Computed values

LuNaSb2O6 (R3, #146), using the NaLuBi2O6 cell parameters by DFT (PBEsol) → min. optical phonon freq. at Γ (imag. as negative) 97.40 cm^-1, ε_∞ (isotropic average) 5.208, long-wavelength refractive index n_∞ averaged over polarisation directions 2.282, n_e − n_o 0.069
Ga3PdSc3Ge2 (P-62m, #189) by HSE12s+SOC → calculated VBM–CBM gap 0.00 eV
K6OTe2 (Fm-3m, #225) by DD-r2SCANH → calculated minimum direct energy gap 3.090 eV
In2AuPt (P-3m1, #164) by PET-OMat-S (machine-learned potential) → B_0 74 GPa
Cd2Ge (Fm-3m) by DFT (PBEsol) → min. optical phonon freq. at Γ (imag. as negative) 96.70 cm^-1
MnNb (Pm-3m, #221) by r2SCAN meta-GGA → E_form 0.00 eV per atom
BiCa4Te2Br (I4/mmm, #139) by MACE-MPA-0 (machine-learned potential) (remark: without LO-TO splitting) → highest Γ-point phonon frequency 167 cm^-1
BaCaNi (P21/m) by r2SCAN meta-GGA → average volume per atom 35.5 A^3/atom
NbPt (P4/mmm) by RPA@r2SCAN → E_form -0.69 eV per atom
CaF2-type NiSi2, (111) biaxial strain, ε = +1.2% by DFT (PBEsol) → average volume per atom 13.2 A^3/atom [expt.: unstrained NiSi2 (Fm-3m): volume = 13.17 Å³/atom (diffraction)]
ZnNaBN2 (I-4m2, #119) by r2SCAN meta-GGA → low-frequency dielectric constant 10.3
ordered Cs0.75Rb0.25Br (Cmmm, #65) by WC (remark: doubtful: it includes the strain energy of another functional's geometry) → E_form -1.88 eV per atom
SrZrPb2O7 (C2) by MS2 → hole conductivity effective mass (directional harmonic mean) 1.900 m₀
RhTa2Si2 (P4/mbm, #127) by PET-OMat-S (machine-learned potential) (remark: doubtful: it relaxed to a cell whose proportions differ from the given one's by over 8%) → elastic tensor component C44 117.5 GPa, Poisson's ratio ν_H in the Hill approximation 0.280, longitudinal acoustic velocity (polycrystalline average) 5.364 km s⁻¹, speed of sound (shear waves, polycrystal) 2.964 km s⁻¹, Debye temperature from elastic constants 397.1 K
cubic CdSe (F-43m, #216), (111) biaxial strain, ε = +1.5% by r2SCAN meta-GGA → total energy per atom referenced to zero strain 3.078 meV atom⁻¹, mean in-plane stress σ_∥ (positive = tensile) 1.264 GPa
ordered MnS0.75Se0.25 (Cm, #8) by r2SCAN meta-GGA (remark: not the ground state) → min. optical phonon freq. at Γ (imag. as negative) 54.62 cm^-1
Cu2ScBaGe2 (P-3m1, #164) by HSE06 hybrid DFT → calculated VBM–CBM gap 0.00 eV
SnNbZr (I4/mmm, #139), (110) biaxial strain, ε = +1% by MACE-MPA-0 (machine-learned potential) → min. optical phonon freq. at Γ (imag. as negative) 74.83 cm^-1
PtMn3 (P4mm, #99) by MACE-MPA-0 (machine-learned potential) (remark: not the ground state; doubtful) → maximum phonon frequency at Γ (simulation cell) 207.4 cm^-1
Cu2Eu2SiGe (P-6m2, #187) by DFT (PBEsol) → ρ 7.308 g/cm3, mean nearest-neighbor separation 2.629 angstrom, length of lattice vector a 4.117 angstrom, unit-cell parameter c 8.233 angstrom, mean Eu-site bond distance (CN = 12) 3.144 angstrom
MoCs2OBr5 (I4mm, #107), (001) biaxial strain, ε = -1.5% by HSE06 hybrid DFT → length of lattice vector a 7.621 angstrom, unit-cell parameter c 11.04 angstrom, ρ 4.025 g/cm3, mean nearest-neighbor separation 2.658 angstrom, minimum first-shell coordination distance d_min of Cs 3.817 angstrom, d_max from Cs to its first coordination shell 3.911 angstrom
Hg2CdSTe2 (P3m1, #156) by DFT (PBEsol) → min. optical phonon freq. at Γ (imag. as negative) 18.68 cm^-1
ZnMgSi2Sb3P (P1, #1), -1.6% [001] uniaxial strain by HSE06 hybrid DFT → calculated minimum direct energy gap 1.226 eV, total energy per atom referenced to zero strain 1.795 meV atom⁻¹, applied uniaxial stress (σ > 0 for tension) -1.356 GPa
Pd3Mo (P6_3/mmc, #194) by r2SCAN meta-GGA → ρ 11.59 g/cm3, mean nearest-neighbor separation 2.696 angstrom, length of lattice vector a 5.476 angstrom, unit-cell parameter c 4.581 angstrom, mean Pd-site bond distance (CN = 12) 2.764 angstrom
Zn2InZr (P4/mmm, #123) by DFT (PBEsol) (remark: doubtful) → average Fermi velocity 6.094 10⁵ m/s
AgO2 (Immm, #71) by r2SCAN meta-GGA → average volume per atom 12.9 A^3/atom
Mg3CdSTe3 (R3m, #160) by r2SCAN+rVV10 → CBM effective mass 0.21 m₀
Ti4ZnCoN2 (Amm2) by WC → N(E) within ~0.4 eV of E_F 0.637 states/eV per atom
Be4CdTe5 (I-4m2) by HSE06 hybrid DFT → calculated VBM–CBM gap 2.56 eV
ZnHgCd2Se4 (Pmm2, #25) by optB88-vdW (remark: doubtful: it includes the strain energy of another functional's geometry) → E_form -0.49 eV per atom
TaZrVN3 (P3) by DFT (PBEsol) → E_form -1.30 eV per atom
Zr2Hf2C (P-3m1, #164) by rMS-RPBEl → average volume per atom 19.1 A^3/atom